Simulation summary

With PBEsol, we obtain for MoSi2-type Ti2Pd (I4/mmm) (+0.75% biaxial strain in the (001) plane) a phonon-limited resistivity at 300 K of 15.2 μΩ cm.

Calculations on rock-salt LaS (Fm-3m) (+2% biaxial strain in the (001) plane) with r2SCAN yield a phonon-limited resistivity at 300 K of 20.3 μΩ cm. In the lab, unstrained LaS (cubic, Fm-3m) shows a resistivity of 25 μΩ cm.

With PBEsol, we obtain for alpha-magnesium metal ((0001)-plane biaxial strain: +3%) a phonon-limited resistivity at 300 K of 4.5 μΩ cm. In the lab, unstrained Mg (P63/mmc) shows a resistivity of 4.47 μΩ cm (pure).

Calculations on Ag3In (No. 164) with r2SCAN yield a phonon-limited resistivity at 300 K of 5.6 μΩ cm.

With PBEsol, we obtain for D022-TiGa3 ((001)-plane biaxial strain: -0.5%) a phonon-limited resistivity at 300 K of 11.1 μΩ cm.

Calculations on D022 niobium trialuminide with PBEsol (remark: doubtful) yield a phonon-limited resistivity at 300 K of 21.2 μΩ cm.

With PBEsol, we obtain for CrB-type yttrium monosilicide a phonon-limited resistivity at 300 K of 23.2 μΩ cm. Measurements on YSi (Cmcm) find a resistivity of 51 μΩ cm (293 K).

Calculations on rock-salt HfC (Fm-3m) with r2SCAN yield a phonon-limited resistivity at 300 K of 13.1 μΩ cm. In the lab, HfC (Fm-3m) shows a resistivity of 45 μΩ cm (rock salt).

With PBEsol, we obtain for elemental silver (Ag) (No. 225) ((001)-plane biaxial strain: -1.5%) (remark: doubtful: the k-mesh, or the interpolation on it, may be too coarse) a phonon-limited resistivity at 300 K of 1.6 μΩ cm. Experiment gives unstrained Ag (fcc, Fm-3m) a resistivity of 1.61 μΩ cm (298 K).

Calculations on W7Ta (P-4m2) with PBEsol yield a phonon-limited resistivity at 300 K of 17.7 μΩ cm.

Calculations on TaMoN2 (Pmm2) with PBEsol yield a phonon-limited resistivity at 300 K of 20.4 μΩ cm.

With PBEsol, we obtain for hexagonal close-packed lithium metal a phonon-limited resistivity at 300 K of 10.0 μΩ cm. In the lab, Li (bcc, Im-3m) shows a resistivity of 8.55 μΩ cm (273 K).

With r2SCAN, we obtain for B2 ScMg (No. 221) a phonon-limited resistivity at 300 K of 21.9 μΩ cm.

With r2SCAN, we obtain for face-centered cubic hafnium a phonon-limited resistivity at 300 K of 30.2 μΩ cm. When Hf (hcp, P63/mmc) is measured, the resistivity is 35.1 μΩ cm (298 K).

With PBEsol, we obtain for InAuPdSn (No. 156) a phonon-limited resistivity at 300 K of 12.4 μΩ cm.

With r2SCAN, we obtain for MoV2 (No. 227) (in the TaV2 lattice) a phonon-limited resistivity at 300 K of 21.6 μΩ cm.

Calculations on fluorite-type LuH2 (Fm-3m) (at 4 GPa) with r2SCAN yield a phonon-limited resistivity at 300 K of 12.8 μΩ cm. In the lab, LuH2 (cubic fluorite, Fm-3m) at ambient pressure shows a resistivity of 9.3 μΩ cm (295 K, four-probe resistivity).

With r2SCAN, we obtain for rock-salt ZrN (Fm-3m) a phonon-limited resistivity at 300 K of 14.5 μΩ cm. As measured, ZrN (Fm-3m) has a resistivity of 13.6 μΩ cm (NaCl type, 298 K).

Calculations on PdIn (No. 221) with r2SCAN yield a phonon-limited resistivity at 300 K of 10.5 μΩ cm.

With r2SCAN, we obtain for WVN (No. 160) a phonon-limited resistivity at 300 K of 43.5 μΩ cm.

With r2SCAN, we obtain for Zr2Ag (No. 139) a phonon-limited resistivity at 300 K of 25.4 μΩ cm.

Calculations on Ta3HfC4 (I4/mmm) (on the lattice of Ta3NbC4) with PBEsol yield a phonon-limited resistivity at 300 K of 15.0 μΩ cm.

Calculations on fcc platinum (-2.4% strain applied along the [110] axis) with r2SCAN yield a phonon-limited resistivity at 300 K of 9.9 μΩ cm. In the lab, unstrained Pt (Fm-3m) shows a resistivity of 9.8 μΩ cm (293 K, conductivity).

With r2SCAN, we obtain for B2 YZn (No. 221) ((001)-plane biaxial strain: +2%) a phonon-limited resistivity at 300 K of 41.5 μΩ cm. Experiment gives unstrained YZn (β' (ordered beta-brass type), Pm-3m) a resistivity of 30 μΩ cm (single crystal, 298 K, approximate value).

With PBEsol, we obtain for famatinite (Cu3SbS4) (at 8 GPa) (remark: doubtful) a phonon-limited resistivity at 300 K of 108.0 μΩ cm.

With PBEsol, we obtain for α-titanium ((0001)-plane biaxial strain: -1.6%) a phonon-limited resistivity at 300 K of 44.9 μΩ cm. When unstrained Ti (α hcp, P63/mmc) is measured, the resistivity is 42 μΩ cm.

Calculations on H-phase Ti2CS ((0001)-plane biaxial strain: -2%) with PBEsol yield a phonon-limited resistivity at 300 K of 12.6 μΩ cm. In experiments on unstrained Ti2CS (211 MAX phase, P63/mmc), the resistivity is 52 μΩ cm (300 K).

With r2SCAN, we obtain for rocksalt zirconium monocarbide (No. 225) ((001) plane strained biaxially by +2.25%, remaining dimensions unchanged) a phonon-limited resistivity at 300 K of 23.0 μΩ cm. As measured, unstrained ZrC (cubic (A1), Fm-3m) has a resistivity of 42 μΩ cm.

Calculations on fcc palladium with r2SCAN yield a phonon-limited resistivity at 300 K of 9.6 μΩ cm. In the lab, it shows a resistivity of 10.73 μΩ cm (polycrystal, 298 K).

Calculations on bcc vanadium with r2SCAN (remark: doubtful) yield a phonon-limited resistivity at 300 K of 32.9 μΩ cm. When it is measured, the resistivity is 20 μΩ cm (293 K).

With PBEsol, we obtain for shandite-type Ni3Sn2S2 (No. 166) a phonon-limited resistivity at 300 K of 42.7 μΩ cm. In the lab, Ni3Sn2S2 (R-3m) shows a resistivity of 40 μΩ cm (polycrystal, 98% dense, 300 K, Linseis LSR3-800).

With PBEsol, we obtain for L12 ScGa3 (No. 221) ((111)-plane biaxial strain: -1.5%) a phonon-limited resistivity at 300 K of 11.6 μΩ cm.